First-principles data

BLYP gives Cl substituting for Br (site 3 of 5) in Li4CuBr5 [R3m] (1 in 15) a theoretical widest gap near the Fermi level of 2.142 eV and a theoretical gap between filled and empty levels of 2.142 eV.

HSE gives the Sn$_\text{Al}$ defect in orthorhombic YAlGeO$_{5}$ [Pbam] (1 out of 4) a theoretical widest gap near the Fermi level of 4.806 eV and a theoretical gap between filled and empty levels of 0.000 eV.

In the lab, undoped GaS (P63/mmc) shows a band gap of 2.5 eV. evGW0@PBEsol gives the Na$_\text{Ga}$ defect in beta-GaS (1 out of 16) a theoretical widest gap near the Fermi level of 1.163 eV and a theoretical gap between filled and empty levels of 1.163 eV.

B3PW91 gives the Co$_\text{Ag}$ defect in monoclinic LaAgSeTe [P2$_{1}$/c] (with 12.5% cobalt) a theoretical widest gap near the Fermi level of 1.500 eV, a theoretical gap between filled and empty levels of 1.500 eV, a net spin moment of the cell of 2 μB and a largest spin moment on one atom of 1.902 μB.

HSE gives the Ag$_\text{Hg}$ defect (site 1 of 3) in monoclinic Cd$_{5}$Hg$_{3}$Se$_{4}$Te$_{4}$ [Pm] (1 out of 6) (remark: doubtful: a missing or small moment may come from starting with too little spin, or none) a theoretical widest gap near the Fermi level of 0.594 eV and a theoretical gap between filled and empty levels of 0.000 eV.

r²SCAN50 predicts that Sr substituting for Na (site 2 of 2) in Na2LiScCl6 [R3] (1 in 6) has a theoretical widest gap near the Fermi level of 4.854 eV, a theoretical gap between filled and empty levels of 1.594 eV, a net spin moment of the cell of 1 μB and a largest spin moment on one atom of 0.801 μB.

GGA-PBEsol predicts that the Te$_\text{Se}^{×}$ defect (site 1 of 2) in monoclinic Zn$_{6}$S$_{3}$Se$_{2}$Te [Cm] (supercell of 36 atoms) has a theoretical widest gap near the Fermi level of 1.022 eV and a theoretical gap between filled and empty levels of 1.022 eV.

HSE predicts that the Bi$_\text{Se}$ defect in orthorhombic MgCd$_{2}$SSe$_{2}$ [Cmc2$_{1}$] (1 out of 12) has a theoretical widest gap near the Fermi level of 0.647 eV, a theoretical gap between filled and empty levels of 0.647 eV, a net spin moment of the cell of 1 μB and a largest spin moment on one atom of 0.335 μB.

rVV10 predicts that a neutral H interstitial in PH4Br [P4/nmm] (48-atom cell) (remark: doubtful) has a theoretical widest gap near the Fermi level of 1.470 eV.

GGA-PBEsol predicts that the Bi$_\text{Cd}$ defect in orthorhombic ordered Cd$_{0.25}$Hg$_{0.75}$S [Pmn2$_{1}$] (1 out of 4) has a theoretical widest gap near the Fermi level of 0.418 eV and a theoretical gap between filled and empty levels of 0.000 eV.

In the lab, Ca4IrO6 (R-3c) shows an ordered moment of 0.42 μB (for Ir, 4 K, neutron powder diffraction). r²SCAN0 gives rhombohedral Ca$_{4}$IrO$_{6}$ [R$\bar{3}$c] a theoretical widest gap near the Fermi level of 2.684 eV and a largest spin moment on one atom of 0.710 μB.

GGA-PBEsol gives orthorhombic CsPSSe$_{2}$ [Immm] a theoretical widest gap near the Fermi level of 1.145 eV and a theoretical gap between filled and empty levels of 1.145 eV.

B1WC gives the P$_\text{S}$ defect (site 2 of 5) in monoclinic Sn$_{2}$Pt$_{2}$S$_{5}$Se$_{3}$ [Pm] (1 out of 10) (remark: doubtful: the moment doesn't fit the electron count, so bands are partly filled on this k-mesh) a theoretical widest gap near the Fermi level of 0.303 eV, a theoretical gap between filled and empty levels of 0.000 eV, a net spin moment of the cell of 0.750 μB and a largest spin moment on one atom of 0.195 μB.

r²SCAN+D3(BJ) predicts that rhombohedral SrSnS$_{3}$ [R$\bar{3}$] has a theoretical widest gap near the Fermi level of 2.130 eV and a theoretical gap between filled and empty levels of 2.130 eV.

Measurements on undoped CdTe (phase not stated) find a band gap of 1.5 eV (bulk crystal). r²SCAN0 predicts that Pb substituting for Cd in cinnabar-type CdTe [P3121] (1 in 12) has a theoretical widest gap near the Fermi level of 1.867 eV and a theoretical gap between filled and empty levels of 1.867 eV.

DD-r²SCANH gives hexagonal FrLuO$_{2}$ [P6$_{3}$/mmc] a theoretical widest gap near the Fermi level of 4.689 eV and a theoretical gap between filled and empty levels of 4.689 eV.

PBE0 gives the S$_\text{I}$ defect (site 2 of 2) in orthorhombic Na$_{2}$GaI$_{3}$ [Immm] (1 out of 27) a theoretical widest gap near the Fermi level of 2.450 eV, a net spin moment of the cell of 1 μB and a largest spin moment on one atom of 0.157 μB.

vdW-DF3-opt1 predicts that the Br$_\text{O}$ defect (site 1 of 4) in post-titanite CaGe$_{2}$O$_{5}$ (1 out of 20) has a theoretical widest gap near the Fermi level of 1.732 eV and a theoretical gap between filled and empty levels of 0.000 eV.

HSE predicts that monoclinic Ga$_{3}$P$_{2}$As [C2/m] has a theoretical widest gap near the Fermi level of 1.193 eV and a theoretical gap between filled and empty levels of 1.193 eV.

In the lab, Ag2V4O11 (C2/m) shows a band gap of 2.0 eV (nanostructure, diffuse reflectance). optB88-vdW predicts that the S$_\text{O}$ defect (site 2 of 6) in ε-Ag$_{2}$V$_{4}$O$_{11}$ (with 9.09% sulfur) has a theoretical widest gap near the Fermi level of 0.739 eV and a theoretical gap between filled and empty levels of 0.739 eV.

N12 predicts that the Mg$_\text{Zn}^{×}$ defect (site 3 of 5) in monoclinic MgZn$_{5}$S$_{5}$Se [Cm] (supercell of 36 atoms) has a theoretical widest gap near the Fermi level of 2.300 eV and a theoretical gap between filled and empty levels of 2.300 eV.

HSE predicts that the Pb$_\text{Bi}$ defect in monoclinic ScTl$_{2}$BiS$_{4}$ [P2/m] (1 out of 4) has a theoretical widest gap near the Fermi level of 1.162 eV and a theoretical gap between filled and empty levels of 0.000 eV.

LDA gives the Vac$_\text{Hg}^{×}$ defect in monoclinic CsNaHgTe$_{2}$ [C2/m] (supercell of 30 atoms) (remark: doubtful: the cell, or its vacuum, may be too small for this result) a theoretical widest gap near the Fermi level of 0.731 eV and a theoretical gap between filled and empty levels of 0.731 eV.

GGA-PBEsol predicts that Sn substituting for P in LaCrP2O8 [P-3] (1 in 6) has a theoretical widest gap near the Fermi level of 1.794 eV and a theoretical gap between filled and empty levels of 0.000 eV.

Experimentally, MoSe2 (P63/mmc) has a band gap of 1.09 eV (indirect, bulk). mBEEF predicts that 2H-MoSe$_{2}$ has a theoretical widest gap near the Fermi level of 1.119 eV and a theoretical gap between filled and empty levels of 1.119 eV.

HSE predicts that the N$_\text{O}$ defect (site 4 of 5) in triclinic Y$_{4}$HfZrO$_{10}$ [P$\bar{1}$] (1 out of 20) (remark: doubtful) has a theoretical widest gap near the Fermi level of 2.709 eV.

DSH predicts that InGa7P5As3 [Pm] has a theoretical widest gap near the Fermi level of 1.928 eV and a theoretical gap between filled and empty levels of 1.928 eV.

HSE gives the Se$_\text{As}$ defect in orthorhombic InGaPAs [P222$_{1}$] (1 out of 8) a theoretical widest gap near the Fermi level of 1.011 eV and a theoretical gap between filled and empty levels of 0.000 eV.

HSE gives the Sn$_\text{i}^{×}$ defect in triclinic TlSnCl$_{3}$ [P$\bar{1}$] (supercell of 30 atoms) a theoretical widest gap near the Fermi level of 1.703 eV and a theoretical gap between filled and empty levels of 1.703 eV.

r²SCAN+rVV10 predicts that the Tc$_\text{Mn}$ defect in a sheet of Mn$_{2}$CoO$_{6}$ (1 out of 8) has a theoretical widest gap near the Fermi level of 0.616 eV and a theoretical gap between filled and empty levels of 0.045 eV.

HSE predicts that monoclinic Sc$_{7}$SnO$_{12}$ [C2] (well-separated dopants) has a theoretical widest gap near the Fermi level of 2.837 eV, a theoretical gap between filled and empty levels of 2.837 eV and an interaction energy of the pair (negative for attraction) of -1.179 eV.

HSE gives monoclinic SrPt$_{4}$P$_{6}$ [C2/c] a theoretical widest gap near the Fermi level of 0.804 eV and a theoretical gap between filled and empty levels of 0.804 eV.